{"formula": "C₈H₁₄O₄", "sg": "P1", "case": "-1% biaxial strain in the (010) plane", "xc": "r2SCAN+D3(BJ)", "volume [Å³/atom]": 8.0, "observed": "unstrained C8H14O4 (P1): volume = 8.53 Å³/atom (296 K, diffraction)"}
{"formula": "VHf2Pt2S10", "sg": "P-3m1", "xc": "HSE06+D3(BJ)", "largest spin moment on one atom [μB]": 0.084}
{"formula": "TiCo₂IrSi₅", "sg": "P3m1", "xc": "HSE03", "theoretical band gap [eV]": 0.00}
{"formula": "Ta₅MoSi₂", "sg": "P-4m2", "xc": "mBEEF", "theoretical band gap [eV]": 0.00}
{"formula": "YMoN3", "sg": "Ama2", "xc": "r²SCAN", "volume [Å³/atom]": 14.6}
{"formula": "Ca4TiRuO8", "sg": "Cmmm", "xc": "r2SCAN-L", "magnetic moment [μB/atom]": 0.14}
{"formula": "ZrRuCoAl", "sg": "F-43m", "xc": "TM", "volume [Å³/atom]": 14.4}
{"formula": "C₁₀H₆Br₂AgI₄N₂", "sg": "P-1", "case": "on the lattice of C10H6Br2CuI4N2", "xc": "PBEsol+D3(BJ)", "remark": "doubtful: a missing or small moment may come from starting with too little spin, or none", "theoretical band gap [eV]": 0.00}
{"formula": "HfV₂SiC₄", "sg": "P3m1", "xc": "PET-OMAD-S (machine-learned potential)", "bulk modulus [GPa]": 180}
{"formula": "Fe3Si", "sg": "Fm-3m", "case": "+2.4% uniaxial strain along [001]", "xc": "r²SCAN", "density of states within about 0.2 eV of the Fermi level [states/eV per atom]": 0.671, "mean Fermi velocity [10⁵ m/s]": 4.343, "spin polarisation near the Fermi level [%]": -47.51, "largest spin moment on one atom [μB]": 2.719, "observed": "unstrained Fe3Si (Fm-3m): ordered moment = 2.2 μB (for Fe)"}
{"formula": "SbGaO2S", "sg": "P4mm", "xc": "PBEsol", "theoretical band gap [eV]": 0.70}
{"formula": "Co₃Pd₂Fe₃", "sg": "P3m1", "case": "on the lattice of Co3Pd2Ge3", "xc": "HSE06", "density of states within about 0.2 eV of the Fermi level [states/eV per atom]": 0.371, "spin polarisation near the Fermi level [%]": -44.68, "largest spin moment on one atom [μB]": 3.382}
{"formula": "CdCoOS", "sg": "P4/nmm", "xc": "MS2", "density of states within about 0.2 eV of the Fermi level [states/eV per atom]": 0.251, "spin polarisation near the Fermi level [%]": 3.13, "largest spin moment on one atom [μB]": 2.252}
{"formula": "Mo₄GaC₂P", "sg": "P-6m2", "xc": "r²SCAN", "formation energy [eV/atom]": -0.19}
{"formula": "SmSnO", "sg": "P4/nmm", "case": "on the lattice of LuSnO", "xc": "PBEsol", "mean distance to the nearest neighbour [Å]": 2.486, "mean distance from the Sm site to its 4 nearest neighbours [Å]": 2.219}
{"formula": "BaSr4Y4", "sg": "I4/mmm", "xc": "PBEsol+U+SOC", "theoretical band gap [eV]": 0.00}